{"compound": "rhombohedral Mg₂AsCl (112̄0) surface", "space_group": "R3m", "system": "10.9 Å thick film", "method": "HSE", "electron affinity [eV]": 3.47}
{"compound": "hexagonal ordered W₀.₂₅Mo₀.₇₅S₁.₅Se₀.₅", "space_group": "P6̄m2", "system": "neutral sulfur-on-molybdenum antisite defect (SMo) (site 2 of 2), 36-atom supercell, referenced to the pure elements", "method": "LDA", "remark": "doubtful: it includes the strain energy of another functional's geometry", "energy of formation [eV]": 5.50}
{"compound": "NiAs-type SnCu (101̄0) surface", "system": "3.6 Å thick film", "method": "LDA", "work function Φ [eV]": 4.60}
{"compound": "quartz (SiO₂)", "space_group": "P3₂21", "system": "(101̄0) slab, 11.4 Å thick film", "experiment": "surface energy 1.03 J/m² (quartz, single crystal, (10-10) face, fracture surface energy, may include dissipation, double cantilever beam cleavage)", "method": "WC", "remark": "doubtful: it includes the strain energy of another functional's geometry", "surface energy γ [J/m^2]": 2.49}
{"compound": "trigonal Sc₂InN₃", "space_group": "P3̄m1", "system": "neutral scandium vacancy defect (VSc) (site 1 of 2), 36-atom supercell, referenced to the pure elements", "method": "LDA", "remark": "doubtful: it includes the strain energy of another functional's geometry", "energy of formation [eV]": 9.64}
{"compound": "tetragonal ordered LiFeP₀.₅As₀.₅", "space_group": "P4mm", "method": "GGA-PBEsol", "cell volume per atom [Å^3/atom]": 13.7}
{"compound": "orthorhombic FeCoB (1 1 0) surface", "space_group": "Fmmm", "system": "3.6 Å thick film", "method": "GGA-PBEsol", "average nearest-neighbor distance [Å]": 1.959, "film thickness (nucleus to nucleus) [Å]": 2.452, "smallest interatomic separation [Å]": 1.829}
{"compound": "chalcopyrite AgAlSe₂", "method": "GGA-PBEsol", "remark": "doubtful: it includes the strain energy of another functional's geometry", "formation energy from the elements [eV per atom]": -0.56}
{"compound": "rutile VO₂ (1 0 0) surface", "system": "9.2 Å thick film", "method": "GGA-PBEsol", "magnetic moment per atom [Bohr magnetons per atom]": 0.33}
{"compound": "diamond cubic Si", "space_group": "Fd-3m", "system": "(111) surface, 9.4 Å film, hydrogen-capped", "method": "PET-OMat-S (machine-learned potential)", "E_surf with the bulk solid and H₂ molecules as reference states [J/m^2]": 0.063}
{"compound": "delafossite CuInO₂", "space_group": "R3̄m", "method": "LDA", "computed largest energy gap near the Fermi level [eV]": 0.434, "computed electronic gap between occupied and empty levels [eV]": 0.434}
{"compound": "zinc-blende InSb", "space_group": "F4̄3m", "system": "neutral antimony vacancy defect (VSb), 32-atom supercell", "method": "optB88-vdW", "computed electronic gap between occupied and empty levels [eV]": 0.000}
{"compound": "hexagonal ordered GaTe₀.₅Se₀.₅", "space_group": "P6̄m2", "experiment": "GaTe0.5Se0.5 (alloy, monoclinic, C2/m): band gap 1.8 eV (nanostructure, photoluminescence)", "method": "HSE06@PBE", "computed largest energy gap near the Fermi level [eV]": 0.759, "computed electronic gap between occupied and empty levels [eV]": 0.759}
{"compound": "hexagonal Mo₂CrN₃", "space_group": "P6̄m2", "method": "GGA-PBE", "N(E) within ~0.4 eV of EF [states/eV per atom]": 0.653}
{"compound": "rhombohedral GeBi₂Te₄", "space_group": "R3̄m", "system": "neutral germanium interstitial (Geᵢ), 28-atom supercell", "method": "rVV10", "maximum host-atom displacement Δr_max [Å]": 0.256}
{"compound": "trigonal ZnSiN₂ (112̄0) surface", "space_group": "P3m1", "system": "4.6 Å thick film", "method": "LDA", "remark": "doubtful: it includes the strain energy of another functional's geometry", "surface energy γ [J/m^2]": 1.67}
{"compound": "rhombohedral ordered Mg₀.₅Cd₀.₅Te (112̄0) surface", "space_group": "R3m", "system": "11.6 Å thick film", "method": "PBE+D3", "computed bandgap [eV]": 1.72}
{"compound": "Si3CO8", "space_group": "C2", "system": "Al substituting for Si (site 2 of 2), 1 in 12", "method": "MACE-MPA-0 (machine-learned potential)", "substitution energy [eV]": 0.87}
{"compound": "η2-AlCu (1 0 0) surface", "space_group": "C2/m", "system": "15.9 Å thick film", "method": "PET-OMAD-S (machine-learned potential)", "surface energy γ [J/m^2]": 1.67}
{"compound": "monoclinic ordered MoPtS₀.₅Se₂Te₁.₅", "space_group": "Pm", "method": "rev-vdW-DF2", "computed bandgap [eV]": 0.00}
{"compound": "hexagonal InGa₂N₃", "space_group": "P6₃mc", "system": "carbon-on-nitrogen substitution (CN) (next to 1 Ga and 3 In), on 1 of 18 sublattice sites", "method": "GGA-PBEsol", "remark": "doubtful: the moment doesn't fit the electron count, so bands are partly filled on this k-mesh", "total magnetic moment per cell [μ_B]": 0.751, "highest spin magnetic moment among all atomic sites [μ_B]": 0.188}
{"compound": "alpha-Li₂O (1 1 1) surface", "system": "8.0 Å thick film", "method": "GGA-PBEsol", "electron affinity [eV]": 1.02}
{"compound": "trigonal Ga₃ScAl₂N₆", "space_group": "P31m", "method": "GGA-PBE", "formation energy from the elements [eV per atom]": -0.96}
{"compound": "rhombohedral NbMn (101̄0) surface", "space_group": "R3̄m", "system": "3.4 Å thick film", "method": "GGA-PBE", "remark": "doubtful", "average nearest-neighbor distance [Å]": 2.231, "film thickness (nucleus to nucleus) [Å]": 2.120, "smallest interatomic separation [Å]": 2.015}